## LaPbAlTiO6 [F-43m], +1% uniaxial strain along [001]
PBE results
computed band gap: 2.55 eV

## Al₂La₃O₉Ti [P4/mmm]
LAK results
computed band gap: 0.00 eV

## FeLi₂Te₂ [P4̄m2], without spin polarization
r2SCAN results
computed band gap: 0.00 eV

## AgSTeY [Pmm2], biaxially strained by +1% in the (001) plane
PBE0@PBE results
computed band gap: 1.60 eV

## GeSSe, freestanding sheet
r2SCAN results
computed band gap: 0.25 eV

## MgO₆Sn₂Zn [R3]
PBEsol results
computed band gap: 1.76 eV

## AlIMgSe₂ [P2/m]
PBEsol results
computed band gap: 1.04 eV

## CaSnO2 [P4mm], on the lattice of PbSnO2
PBE0@PBE results
computed band gap: 3.06 eV

## InGaSeTe [R3m], -2.4% biaxial strain in the (0001) plane
PBEsol+D3 results
computed band gap: 0.72 eV

## AlInO₃ [I4/mcm]
revPBE results
computed band gap: 0.85 eV

## HfO₂ [Pa3̄]
GW (G₀W₀@PBE) results
computed band gap: 5.29 eV
observed: HfO2 (amorphous): band gap = 5.7 eV (electron energy loss spectroscopy)

## LiO₆TiV₂ [Cm], biaxially strained by -2.4% in the (100) plane
PBEsol results
computed band gap: 0.00 eV

## HfO₄Zr [Cmmm]
LDA results
computed band gap: 3.51 eV

## O₆PbSr₂Zr [P4mm]
HSE03 results
computed band gap: 1.62 eV

## GaN₂Sc [P3m1]
GW (G₀W₀@PBE) results
computed band gap: 3.10 eV

## NNbO [I4₁md], under uniaxial strain of +2% in the [110] direction
GW (G₀W₀@PBE) results
computed band gap: 1.78 eV
observed: NNbO (P21/c): band gap = 2.1 eV (film)